- GeSi5Sn2 (P3m1): DFT-HSE06 (remark: doubtful) calculated band gap 0.23 eV
- LaCoO3 (R-3c): DFT-PBEsol volume 10.8 Å³ per atom [experiment: LaCoO3 (Pm-3m): volume = 11.15 Å³/atom (diffraction)]
- Hf2S3 (R-3m): DFT (LDA) density of states within about 0.2 eV of the Fermi level 0.267 states/eV per atom
- Mn4Fe3Ni (Fmm2): DFT-PBEsol density of states within about 0.4 eV of the Fermi level 1.247 states/eV per atom, shear modulus (Hill average) 171.2 GPa, Young's modulus (Hill average) 433.4 GPa, highest zone-centre vibration of the computed cell 336.6 cm⁻¹, energy of mixing from MnFe and MnNi in the Pmmn structure 11.55 meV/atom, Poisson's ratio (Hill average) 0.266
- HgSTe4Zn4 (R3m), under uniaxial strain of +1% in the [1-100] direction: DFT-PBEsol (remark: without LO-TO splitting) top optical phonon 301 cm⁻¹
- LiMgRbSe2 (I-4m2): optB86b-vdW calculated band gap 2.55 eV
- Ga3InP2Sb2 (Amm2): DFT-HSE06 bulk modulus 63 GPa
- Pb3S5Zn2 (C2/m): DFT-HSE06 calculated band gap 1.15 eV